Computed values

| compound | symmetry | method | result | experiment |
|---|---|---|---|---|
| hexagonal intermetallic LaAl₂ | P6₃/mmc | DFT (r2SCAN) | modulus of elasticity in shear 42 GPa; Young modulus 105 GPa | - |
| lead-tin yellow type I (SnPb₂O₄) | P4₂/mbc | DFT (r2SCAN) | D_calc 8.06 g/cm3; energy relative to the most stable decomposition products -24 meV atom⁻¹; E_coh 4.43 eV/atom | - |
| orthorhombic Hf₃GeSi₅ | Cmcm | DFT (r2SCAN) | ρλ figure of merit 25.8 10⁻¹⁶ Ω m²; ρλ along the best axis 19.2 10⁻¹⁶ Ω m²; ρλ along the worst axis 42.6 10⁻¹⁶ Ω m²; current spin polarisation (positive for majority spin) 0.00 % | - |
| tetragonal intermetallic TaNi₅Be₂ | P4/nmm | DFT (r2SCAN) | cell volume per atom 10.3 Å^3/atom | - |
| MnFe2Co | I4/mmm | DFT (r2SCAN) | magnetic moment 0.69 Bohr magnetons per atom | - |
| rhombohedral Zn₈Cd₇GdAsTe₇Se₈ | R3m | r2SCANh | magnetic moment 0.22 Bohr magnetons per atom | - |
| hexagonal scandium silicide Sc₅Si₃ | P6₃/mcm | DFT (r2SCAN) | formation energy per atom -0.81 eV/atom | formation enthalpy -719.1 kJ/mol (solute-solvent drop calorimetry at 1473 K) |
| tetragonal yttrium copper oxide YCu₃O₆ | I4₁/a | r2SCAN+U | magnetic moment 0.00 Bohr magnetons per atom | - |
| trigonal zirconium oxide Zr₂O₃ | P3̄m1 | DFT (r2SCAN) | modulus of elasticity in shear 89 GPa; Young modulus 237 GPa | - |
| tetragonal ruthenium zinc tin germanide Ru₄Zn₂SnGe | P4/mmm | r2SCAN+rVV10 | cell volume per atom 14.0 Å^3/atom | - |
| orthorhombic strontium calcium gallium silicide SrCa₂Ga₂Si₂ | Immm | DFT (r2SCAN) | computed E_gap 0.00 eV | - |
| tetragonal Nb₆NaGe₆Sb₆ | P4/nmm | DFT (r2SCAN) | D_calc 7.63 g/cm3; energy relative to the most stable decomposition products 35 meV atom⁻¹; E_coh 4.47 eV/atom; Fermi-level density of states 0.32 per eV per atom | - |
| AgCo2O4 | Fd-3m | DFT (r2SCAN) | magnetic moment 0.14 Bohr magnetons per atom | - |
| TmTi30C31 | R-3 | DFT (r2SCAN) | cell volume per atom 10.3 Å^3/atom | - |
| rhombohedral Cd₂Sr₆As₂Te₅ | R3̄m | r2SCAN+rVV10 | bulk modulus B 41 GPa | - |
| ZnMoTeO6 | P21212 | DFT (r2SCAN) | modulus of elasticity in shear 31 GPa; Young modulus 78 GPa | - |